Simulation summary

We ran r2SCAN on Sn2S3Se [P-3m1] and found that its calculated min. direct gap is 1.613 eV.
We ran r2SCAN on AsOBr [P4/nmm] (on the lattice of SbOBr) and found that its calculated min. direct gap is 1.324 eV.
When pseudowollastonite-type SrSiO3 ((100) in-plane biaxial strain of +1.6%) is calculated with r²SCAN50, the calculated min. direct gap is 9.604 eV.
When Be2Mg3Se5 [R3m, #160] is calculated with DD-r²SCANH, the calculated min. direct gap is 4.499 eV.
When Sr6ZrSe8 [Fm-3m, #225] is calculated with HSE06, the calculated min. direct gap is 2.776 eV.
We ran HSE06 on PbGe2Te3 [Cm, #8] ((001) in-plane biaxial strain of +1%) and found that its calculated min. direct gap is 1.250 eV.
We ran HSE06 on KAuO2 [Cmcm, #63] and found that its calculated min. direct gap is 3.665 eV.
When Mg3Hg3S4Te2 [P3m1, #156] is calculated with HSE06, the calculated min. direct gap is 0.528 eV and the orientationally averaged effective hole mass (harmonic average) is 0.421 m_e.
We ran PBEsol+D3(BJ) on RbNaLi2S2 [P4mm, #99] and found that its calculated min. direct gap is 2.273 eV.
We ran HSE06 on MgCd3Se2Te2 [Amm2, #38] and found that its calculated min. direct gap is 1.673 eV.
In experiments on unstrained SnS2 (P-3m1), the smallest direct gap is 2.88 eV (optical measurement). When 4H-SnS2 (sheared by +2.25% between the [1-100] and [11-20] axes) is calculated with TASK, the calculated min. direct gap is 2.433 eV.
Experimentally, ZnS (zincblende, F-43m) has a band gap of 3.8 eV (direct). When ZnS [P6_3mc, #186] is calculated with PBEsol0, the calculated min. direct gap is 3.922 eV.
We ran mTASK on Mg2SnSiP4 [I-4, #82] and found that its calculated min. direct gap is 2.929 eV.
When Sr2NH [R3m, #160] is calculated with DD-RSH-CAM, the calculated min. direct gap is 3.309 eV.
We ran LDA on Cu2CdTiS2Se2 [Fmm2, #42] and found that its calculated min. direct gap is 0.629 eV.
When Ca2SeH2 [I4/mmm, #139] (cell parameters taken from Sr2SeH2) is calculated with DD-RSH-CAM, the calculated min. direct gap is 3.581 eV.
When tetragonal ZrOS is calculated with HISS+SOC, the calculated min. direct gap is 2.019 eV.
When K2ThBr6 [P-31m, #162] (uniaxial strain ∥ [11-20]: +2%, transverse dimensions constant) is calculated with HSEsol, the calculated min. direct gap is 5.532 eV.
We ran N12 on BaAu2P4 [Fddd] and found that its calculated min. direct gap is 0.674 eV.
When Sn2S3Te [P-3m1] (+1% biaxial strain in the (0001) plane) is calculated with LDA, the calculated min. direct gap is 0.547 eV.
When InNbF6 [Fm-3m] is calculated with HSE06, the calculated min. direct gap is 4.228 eV.
When Ga2AlB2P5 [Cm] (on the lattice of Ga2AlB2As5) is calculated with B3LYP, the calculated min. direct gap is 2.360 eV.
When MoSTe [R3m] (+1% biaxial strain in the (0001) plane) is calculated with GW (G0W0@r²SCAN), the calculated min. direct gap is 1.724 eV.
When SiGeCl4 [Pmn2_1, #31] ((100) in-plane biaxial strain of +1%) is calculated with HISS, the calculated min. direct gap is 3.283 eV.
When TiAs2S6 [R3, #146] ((0001) in-plane biaxial strain of -1.5%) is calculated with HSE06+D3, the calculated min. direct gap is 2.252 eV, the strain-induced change in total energy is 3.517 meV/atom and the avg. in-plane stress (+ = tension) is -1.326 GPa.
When HfTiS4 [P-3m1, #164] (+3.6% equibiaxial strain in (0001), other strain components zero) is calculated with HSE06+D3(BJ), the calculated min. direct gap is 1.192 eV.
When BAl2N3 [Cc] is calculated with PBE0-1/3, the calculated min. direct gap is 6.006 eV.
When KTlO2 [P6_3/mmc, #194] (cell parameters taken from KInO2) is calculated with PBEsol, the calculated min. direct gap is 1.276 eV.
When AgNaSn2Br6 [R3] (on the lattice of AgNaSn2Cl6) is calculated with r2SCAN, the calculated min. direct gap is 2.687 eV.
When SrMgGe [Pnma, #62] is calculated with HSE06, the calculated min. direct gap is 0.440 eV.
When unstrained AgInO2 (3-layer polytype, R-3m) is measured, the smallest direct gap is 3.0 eV (powder, diffuse reflectance). When delafossite AgInO2 [R-3m] (-1.2% uniaxial strain along [1-100]) is calculated with HSEsol, the calculated min. direct gap is 2.595 eV, the strain-induced change in total energy is 0.978 meV/atom and the uniaxial stress σ (positive in tension) is -1.819 GPa.
We ran HSE06 on Cd3Se2Te [C2, #5] and found that its calculated min. direct gap is 0.693 eV.